Calculated properties

As2BaHf2 (No. 139) / DFT (PBEsol) / electron-phonon resistivity at 300 K 41.9 μΩ·cm
KMnSe2 (I-4m2) / SCAN / computed bandgap 0.00 eV
AlAs4Ga2In3P2 (No. 1) / HSE06 hybrid DFT / ΔHf -0.42 eV/atom
KSnH (P21/m) / DFT (PBEsol) / ΔHf -0.23 eV/atom
ordered InGa0.5Al0.5O3 (No. 187) / PET-OMAD-S (machine-learned potential) (remark: without LO-TO splitting) / highest optical phonon frequency at Γ 708 cm^-1
GaRh7 (No. 225) / DFT (PBEsol) / N(E) within ~0.2 eV of EF 1.023 states/eV per atom / Hill-averaged shear modulus GH 145.1 GPa / VRH-averaged elastic modulus E 369.9 GPa / stiffness matrix element C11 405.7 GPa / stiffness matrix element C12 208.1 GPa / stiffness matrix element C44 187.7 GPa
F5W (No. 15) / rVV10 / ΔHf -2.57 eV/atom [expt.: F5W (C2/m): formation enthalpy -1457 kJ/mol (alkaline hydrolysis calorimetry)]
CGe3Sn4 (No. 115) / GFN1-xTB (tight binding) / lowest ω_opt(Γ) (< 0 if imaginary) 18.24 cm^-1
AsGa6N2P3 (No. 156), +2% biaxial strain in the (0001) plane / r2SCAN-L / N(E) within ~0.4 eV of EF 0.054 states/eV per atom / elastic strain energy 11.24 meV/atom / direction-averaged in-plane stress σip (positive for tension) 3.719 GPa
ordered Cd0.6Hg0.4S0.4Te0.6 (No. 44) / DFT (PBEsol) / incompressibility 47 GPa
IrPt10Rh (No. 12) / HSE06 hybrid DFT / N(E) within ~0.4 eV of EF 1.097 states/eV per atom
Sr2TlTaO6 (C2/m) / MACE-MPA-0 (machine-learned potential) / lowest ω_opt(Γ) (< 0 if imaginary) 50.58 cm^-1
Al2CoNi5 (No. 139) / r2SCAN+rVV10 / computed bandgap 0.00 eV
Y3Au2CuAl3 (P-62m) / r2SCAN+rVV10 / ΔHf -0.77 eV/atom
CoSiTa4 (No. 97) / MACE-MPA-0 (machine-learned potential) / average volume per atom 15.8 Å3/atom
Al3N2P (Imm2) / HSE06 hybrid DFT / computed Eg (direct) 0.469 eV
Ir3Ru (P4/mmm) / DFT (PBEsol) / in-plane ρλ product 3.860 10⁻¹⁶ Ω m² / c-axis resistivity–mean free path product 4.322 10⁻¹⁶ Ω m²
CdCu2SeSnTe3 (No. 8), +3% uniaxial strain along [010], other dimensions held / MACE-MPA-0 (machine-learned potential) / elastic strain energy 5.817 meV/atom / axial stress under uniaxial loading (tensile positive) 2.038 GPa
I2Se2Zr (No. 12), +2% biaxial strain in the (001) plane, other dimensions held / r2SCAN+D3(BJ) / mean nearest-neighbor separation 2.671 Å / smallest first-neighbour distance of zirconium 2.746 Å / maximum first-shell bond length around zirconium 3.081 Å
Cu2O3Si (No. 36) / HSE06+D3(BJ) / computed Eg (direct) 2.874 eV
AgO3Se (No. 11) / HSE06 hybrid DFT / smallest first-neighbour distance of oxygen 1.646 Å / maximum first-shell bond length around oxygen 1.884 Å
ILi4N (No. 129) / rVV10 / average volume per atom 21.7 Å3/atom
AgBiCl6Cs2 double perovskite, -2.4% biaxial strain in the (001) plane / mBEEF / elastic strain energy 4.868 meV/atom / direction-averaged in-plane stress σip (positive for tension) -1.015 GPa
Li3CoO4 (Cmmm) / r2SCAN meta-GGA (remark: not the ground state) / average volume per atom 7.9 Å3/atom
Sc2Ni2Zn (Immm) / PBEsol+DMFT / largest paramagnetic-state d-shell local moment at long times 0.000 Bohr magnetons / maximum instantaneous local moment of a d shell 0.987 Bohr magnetons / quasiparticle mass enhancement 1.079
ScNbO4 (Pnc2) / HSE06 hybrid DFT / computed bandgap 5.02 eV [expt.: ScNbO4 (P2/c): optical gap 4.8 eV (from a fit with excitons, not a Tauc plot, at room temperature, by diffuse reflectance, on a powder)]
AuCuInPt (No. 22) / HISS / average volume per atom 16.0 Å3/atom
La2LiNbO6 (No. 146) / optB86b-vdW / computed bandgap 3.49 eV
BaZr2As2 (I4/mmm) / HSE06 hybrid DFT / average volume per atom 26.6 Å3/atom
double perovskite AlNbO6Sr2 / r2SCAN+D3(BJ)+SOC / average volume per atom 11.7 Å3/atom
MoPt3Se2Te6 (No. 156) / r2SCAN+rVV10+SOC / average volume per atom 24.8 Å3/atom
Ag2BaMgZn (No. 44) / DFT (PBEsol) / N(E) within ~0.2 eV of EF 0.483 states/eV per atom / direction-averaged Drude plasma frequency 4.734 eV / product of resistivity and electron mean free path, averaged over directions 15.64 10⁻¹⁶ Ω m²